Within rVV10, C2H6N10O2 in P-1, triclinic (ε_biax = +2% in the (001) plane) (remark: doubtful) is found to have a directionally averaged hole effective mass (harmonic mean) of 4.432 m0.
SnS2 in R-3m, rhombohedral (3 GPa) was studied in TASK, where its directionally averaged hole effective mass (harmonic mean) equals 0.596 m0.
PbB2O4 in Cccm was studied in r2SCAN meta-GGA, where its directionally averaged hole effective mass (harmonic mean) equals 1.616 m0 and its median of the energy distribution of optical transitions equals 8.729 eV.
NaBrF2 in R-3m, rhombohedral (10 GPa) was studied in GLLB-SC (remark: doubtful: the differences between the cells may be largely numerical noise or rounding), where its directionally averaged hole effective mass (harmonic mean) equals 0.954 m0.
Within OFR2, WZ InP ([0001], [1-100] shear strain component = +1.5%) is found to have a directionally averaged hole effective mass (harmonic mean) of 0.174 m0, an energy difference ΔE with respect to the unstrained lattice of 0.460 meV atom⁻¹ and a τ of 0.394 GPa. In experiments on InP (P63mc), the hole mass is 0.25 m_e (nanostructure, in the basal plane, magneto-photoluminescence up to 29 T).
C4Br4S3 in P-1, triclinic (1 GPa) was studied in HSE06+D3 (remark: doubtful: two programs disagree under rVV10), where its directionally averaged hole effective mass (harmonic mean) equals 2.825 m0.
ZnAl4As4S in R3m, rhombohedral was studied in MS2, where its directionally averaged hole effective mass (harmonic mean) equals 0.361 m0.
Within DFT-LDA, Pb2CaB6O12 in R-3 (-2.25% biaxial strain in the (0001) plane) is found to have a directionally averaged hole effective mass (harmonic mean) of 1.528 m0.
Within GAM, C18H4Br4N4S4 in P-1, triclinic (remark: doubtful) is found to have a directionally averaged hole effective mass (harmonic mean) of 1.984 m0.
Within SCAN+rVV10, ordered SrCd0.5Zn0.5OSe in P3m1, trigonal (in the unit cell of Sr2CdZnO2S2) is found to have a directionally averaged hole effective mass (harmonic mean) of 0.477 m0.
Within r²SCAN+D3(BJ), CaPO3 in R-3, rhombohedral is found to have a directionally averaged hole effective mass (harmonic mean) of 0.954 m0 and a median of the energy distribution of optical transitions of 7.844 eV.
Within r2SCAN meta-GGA, double perovskite Sr2NiWO6 in I4/m, tetragonal (uniaxial ε_[001] = +2%, ε_⊥ = 0) (remark: doubtful) is found to have a directionally averaged hole effective mass (harmonic mean) of 0.771 m0.
Li2CrBr4 in C2/m (+1.6% biaxial strain in the (010) plane, other dimensions held) was studied in DFT (PBEsol), where its directionally averaged hole effective mass (harmonic mean) equals 3.699 m0, its maximum site-projected spin moment equals 3.394 μB, its energy difference ΔE with respect to the unstrained lattice equals 1.323 meV atom⁻¹ and its mean in-plane stress (negative in compression) equals 0.679 GPa.
Kr in P63/mmc (at 4 GPa) was studied in MS-B86bl, where its directionally averaged hole effective mass (harmonic mean) equals 1.427 m0.
Within DFT-LDA, Se2S in P1 (-3.6% biaxial strain in the (001) plane) is found to have a directionally averaged hole effective mass (harmonic mean) of 0.957 m0.
RbPbBr3 in R-3c, rhombohedral was studied in r²SCAN+SOC, where its directionally averaged hole effective mass (harmonic mean) equals 0.242 m0.
ZnPbHg6S8 in Pm, monoclinic was studied in TASK (remark: doubtful), where its directionally averaged hole effective mass (harmonic mean) equals 2.105 m0.
Within r2SCAN meta-GGA, Ca2SiS4 in P2_1/m, monoclinic is found to have a directionally averaged hole effective mass (harmonic mean) of 0.789 m0.
Within DFT-LDA, Sr2Lu2O5 in P4/mmm, tetragonal (remark: doubtful) is found to have a directionally averaged hole effective mass (harmonic mean) of 1.496 m0.
Within r2SCAN meta-GGA, KAu2PSe4 in I222, orthorhombic is found to have a directionally averaged hole effective mass (harmonic mean) of 0.578 m0.
Within optB88-vdW, Ge2H6O2S in Cmcm, orthorhombic is found to have a directionally averaged hole effective mass (harmonic mean) of 1.436 m0.
YBO2Se in Cmc2_1, orthorhombic (uniaxial strain ε = +2.4% along [010]) was studied in DFT (PBEsol) (remark: doubtful), where its directionally averaged hole effective mass (harmonic mean) equals 0.658 m0.
Cu2CdSnSeS3 in P1, triclinic was studied in r2SCAN meta-GGA (remark: doubtful: the gap is so narrow that the bands may be inverted), where its directionally averaged hole effective mass (harmonic mean) equals 0.425 m0.
Within DFT (PBEsol), CsLaCdSe3 in Cmcm, orthorhombic is found to have a directionally averaged hole effective mass (harmonic mean) of 0.611 m0, an arithmetic mean of the Voigt and Reuss shear moduli of 10.58 GPa, a Hill Young's modulus E_H of 27.24 GPa, a Poisson's ratio ν_H in the Hill approximation of 0.287 and a longitudinal sound velocity v_l (polycrystalline) of 2.605 km s⁻¹.
C10H10O4Te2 in P-1, triclinic was studied in rVV10, where its directionally averaged hole effective mass (harmonic mean) equals 1.144 m0, its arithmetic mean of the Voigt and Reuss shear moduli equals 6.52 GPa, its Hill Young's modulus E_H equals 17.46 GPa and its Poisson's ratio ν_H in the Hill approximation equals 0.339.
ordered Ga0.75Al0.25Te0.25Se0.75 in P3m1, trigonal (4 GPa) was studied in rev-vdW-DF2, where its directionally averaged hole effective mass (harmonic mean) equals 0.172 m0.
Within AK13, C3H6MoN2O6 in P2_1/m, monoclinic (1.5 GPa) (remark: doubtful) is found to have a directionally averaged hole effective mass (harmonic mean) of 7.990 m0.
Within optB88-vdW, O1-NiO2 (uniaxial strain ε = +1.6% along [1-100]) (remark: doubtful: it relaxed to a cell whose proportions differ from the given one's by over 8%) is found to have a directionally averaged hole effective mass (harmonic mean) of 3.214 m0, an energy difference ΔE with respect to the unstrained lattice of 2.348 meV atom⁻¹ and a uniaxial stress (tension positive) of 4.886 GPa.
chalcopyrite AgGaS2 was studied in DFT-LDA, where its directionally averaged hole effective mass (harmonic mean) equals 0.305 m0.
Within r2SCAN meta-GGA, Mg6S5Te in C2, monoclinic (remark: doubtful) is found to have a directionally averaged hole effective mass (harmonic mean) of 1.041 m0.
C3H6S in P2_1/c, monoclinic (3 GPa) was studied in HISS (remark: doubtful), where its directionally averaged hole effective mass (harmonic mean) equals 2.444 m0.
Within DFT (PBEsol), ordered ZnSn0.5Si0.5As2 in I-4, tetragonal is found to have a directionally averaged hole effective mass (harmonic mean) of 0.084 m0.